First-principles data

EuSrAg2As2 (space group P-3m1, #164) by DFT (PBEsol) -> cell volume per atom 23.3 Å³/atom
rock-salt aluminum phosphide by PET-OMAD-S (machine-learned potential) -> cell volume per atom 15.9 Å³/atom
ThPS (space group P4/nmm, #129) by DFT (r2SCAN) -> cell volume per atom 21.6 Å³/atom
TiTaRu2 (space group P4/mmm, #123) by DFT (PBEsol) -> cell volume per atom 14.8 Å³/atom
Li4Ag2BiSb (space group P-4m2, #115), 1 + 1 superlattice by DFT (PBEsol) -> cell volume per atom 18.2 Å³/atom
lithium aluminum disulfide (LiAlS2) (space group P3m1, #156) by DFT (PBE) -> cell volume per atom 20.2 Å³/atom
TiCrN2 (space group P4/mmm, #123), 1 + 1 superlattice by DFT (r2SCAN) -> cell volume per atom 9.3 Å³/atom
CdNiS2 (space group P3m1) by DFT (LDA) (remark: doubtful: it relaxed to a cell whose proportions differ from the given one's by over 8%) -> cell volume per atom 18.7 Å³/atom
AlGaCO (space group P3m1, #156), 3 + 3 superlattice by DFT (PBEsol) -> cell volume per atom 11.9 Å³/atom
MoReS2TeSe (space group Pm), 2 + 2 superlattice by rev-vdW-DF2 -> cell volume per atom 20.3 Å³/atom
SrNaInHg (space group P4/nmm, #129), 1 + 1 superlattice by PET-OMat-S (machine-learned potential) -> cell volume per atom 30.2 Å³/atom
ordered PtGe0.5Si0.5 (space group Pmc21, #26) by MACE-MPA-0 (machine-learned potential) -> cell volume per atom 16.0 Å³/atom
ordered SrSe0.5S0.5 (space group P4/nmm, #129), 2 + 2 superlattice by DFT (PBE) -> cell volume per atom 29.6 Å³/atom
YAgMg (space group P63/mmc, #194) by DFT (PBE) -> cell volume per atom 23.3 Å³/atom [expt.: YAgMg (P-62m): volume 23.37 Å³/atom (diffraction)]
ZrN (space group P63/mmc) by SevenNet-l3i5 (machine-learned potential) -> cell volume per atom 12.8 Å³/atom [expt.: ZrN (Fm-3m): volume 11.99 Å³/atom (diffraction)]
Ge2SiCAs4O2 (space group P1, #1), 1 + 1 superlattice by DFT (PBEsol) -> cell volume per atom 18.4 Å³/atom